{"formula": "YCu2O4", "sg": "#15", "xc": "Boltzmann equation in the hybrid HSE06", "fractional contribution of the wave-like channel to κph at T = 300 K (BTE, HSE06 force constants) [%]": 2.00, "mean relative phonon linewidth at 300 K (BTE, HSE06) [%]": 1.00}
{"formula": "silicon ditelluride (SiTe2)", "sg": "#33", "xc": "r2SCAN meta-GGA", "calculated band gap [eV]": 1.4}
{"formula": "aluminium arsenate (AlAsO4)", "sg": "#82", "xc": "DD-r2SCANH with spin-orbit coupling", "lowest direct band-to-band transition energy minus band gap in DD-r2SCANH [eV]": 0.00}
{"formula": "NiSeS", "sg": "Imma", "xc": "r2SCAN+rVV10, Reuss's bound at 300 K", "r2SCAN-calculated K_Reuss at 300 K [GPa]": 57.5}
{"formula": "rock-salt manganese mononitride (110)", "xc": "r2SCAN meta-GGA", "surface formation energy [J/m^2]": 1.4}
{"formula": "15R-ZnS", "sg": "R3m", "xc": "r2SCAN+rVV10", "bulk elastic modulus [GPa]": 81, "measured": "ZnS (sphalerite, F-43m): bulk modulus = 76.5 GPa (isothermal)"}
{"formula": "spinel ZnFe2O4", "sg": "Fd-3m", "xc": "r2SCAN+U", "maximum local magnetic moment [μB]": 4.01, "volume magnetization μ0M [T]": 0.00, "E(lowest non-FM order) − E(FM) [meV per magnetic atom]": -6, "measured": "ordered moment = 3 μB (single crystal, for Fe, 6 K, single-crystal neutron diffraction); ZnFe2O4 (spinel, Fd-3m): saturation magnetisation = 0.319 T (film, nanostructure, sputtered, annealed 200 C in air, nanocrystalline, cation-disordered, field in plane)"}
{"formula": "Hg2GaTe3I", "sg": "#8", "xc": "DD-r2SCANH with spin-orbit coupling", "calculated band gap [eV]": 1.6}